Simulation summary

Calculations on orthorhombic YIn2N3 (Immm, #71) with SevenNet-l3i5 (machine-learned potential) yield an average volume per atom of 14 Å³/atom.

Calculations on WC-type MoP with GGA-PBE yield an average volume per atom of 15 Å³/atom. Experiment gives it a volume of 14.35 Å³/atom (diffraction).